Simulation summary

## CsHS4 (P1)
r²SCAN+rVV10 results
volume per atom: 26 Å^3/atom

## PbLu4Se3 (Pm-3m)
r²SCAN+rVV10 results
heat of formation: -1.5 eV atom⁻¹

## Mg4HfSn4GeF30 (P1)
derived from HSE06, and from the study of self-trapping (r²SCAN, with the carrier's self-interaction removed), with any spin-orbit correction results
theoretical band gap (including any spin-orbit correction) minus the self-trapped hole level depth: 1.50 eV

## TiRu3Al2 (P-3m1), (11-20) surface
DFT-r2SCAN results
remark: on (11−20), next to Ru and Ti
energy barrier for N2 dissociation from the molecularly adsorbed state (r²SCAN): 1.27 eV
energy of the N2 dissociation transition state with the r2SCAN functional: -0.34 eV

## LaNdO3 (Pna21)
PBE0 results
heat of formation: -3.5 eV atom⁻¹

## Si40C39 (I-4)
DFT-r2SCAN results
heat of formation: -0.2 eV atom⁻¹

## Ga6AlAs4Te4 (F-43m)
r²SCAN+rVV10 results
G: 18 GPa
modulus of elasticity: 48 GPa

## SmPS4 (I41/acd)
DFT-HSE06 results
remark: 4f levels left out
theoretical electronic band gap: 3.3 eV

## TaMoSe (P4/nmm), (001) surface
r²SCAN+rVV10 results
workfunction: 3.8 eV

## Na2Ti9N12 (C2/m)
DFT-r2SCAN results
K_0: 153 GPa

## SrMn4(PO4)6 (R-3)
r²SCAN+U results
D_calc: 3.53 g/cm^3
energy relative to competing phases: 10 meV per atom

## Hf14Ti4Os15Au5 (C2/m), no spin
DFT-r2SCAN results
volume per atom: 17 Å^3/atom

## ordered MoTe1.5S0.5 (P-6m2)
r²SCAN+rVV10 results
D_calc: 7.14 g/cm^3
energy relative to competing phases: 63 meV per atom
cohesive energy (E_coh): 4.18 eV atom⁻¹
DOS at the Fermi level: 0.14 per eV per atom

## Sr3Po2Br2 (R-3m)
r²SCAN+rVV10 results
theoretical electronic band gap: 2.5 eV

## Mn2GeO6 (Cmmm)
DFT-r2SCAN results
G: 133 GPa
modulus of elasticity: 340 GPa

## Ti3GaN (Cmcm), (010) face
DFT-r2SCAN results
surface energy σ: 2.4 J/m2

## Pt (Fm-3m)
DFT-r2SCAN results
K_0: 272 GPa
experimental value: bulk modulus 278.3 GPa (300 K)

## Ag2Ta2O7 (Fd-3m)
DFT-r2SCAN results
volume per atom: 13 Å^3/atom

## Ni2TiO4 (Fd-3m), (100) face
r²SCAN+U+rVV10 results
remark: about 1.1 eV less on a face of like energy
semilocal EA: 4.11 eV
semilocal ionisation potential IP = E_vac − E_V: 7.01 eV

## chalcopyrite CaGeN2, (110) face
DD-RSH-CAM, as a correction to r²SCAN results
ionisation energy of the most stable surface (DD-RSH-CAM): 5.35 eV
electron affinity (EA) from the DD-RSH-CAM hybrid functional: 0.77 eV

## Nb2Co3Ge (P63/mmc), interstitial H
DFT-r2SCAN results
H binding energy (one added atom): 0.01 eV
relaxation volume Ω_rel of an interstitial hydrogen atom: 2.8 Å^3
change in the cell's net magnetic moment due to a single hydrogen interstitial: 0.06 μ_B
decrease in total magnetic moment on adding one H atom: -0.06 μ_B

## Ti5Re24 (I-43m), no spin
DFT-r2SCAN results
volume per atom: 15 Å^3/atom
experimental value: Ti5Re24 (I-43m): volume 15.28 Å³/atom (diffraction)

## MgCrO4 (P3121), (01-12) face, non-spin-polarized
DFT-r2SCAN results
surface energy σ: 0.4 J/m2

## Mg2PtGa3 (Cmcm)
DFT-r2SCAN results
G: 26 GPa
modulus of elasticity: 71 GPa

## Na4Pt6Ga7 (Im-3m)
DFT-r2SCAN results
volume per atom: 17 Å^3/atom

## HfZnAsN (Pmmn)
DFT-r2SCAN results
heat of formation: -1.1 eV atom⁻¹

## CaCdHf2O6 (R-3)
DFT-HSE06 results
theoretical electronic band gap: 5.3 eV

## NiMoO4 (R-3), (0001) surface
r²SCAN+U+rVV10 results
surface energy σ: 0.2 J/m2

## SrLaInS4 (P21)
the study of doping limits (r²SCAN+rVV10, against HSE06's band edges) results
n-type doping limit below the CBM: 0.77 eV
p-type doping limit above the VBM: 1.06 eV
min(n-type doping limit below CBM, p-type doping limit above VBM): 0.77 eV

## SrCu2Ga (R-3m)
DFT-r2SCAN results
volume per atom: 21 Å^3/atom
experimental value: volume 20.96 Å³/atom (diffraction)

## CdTe2 (Pnnm)
r²SCAN+rVV10 results
magnetic moment per atom: 0.0 μB/atom

## PtCu3 (I4132)
DFT-r2SCAN results
magnetic moment per atom: 0.0 μB/atom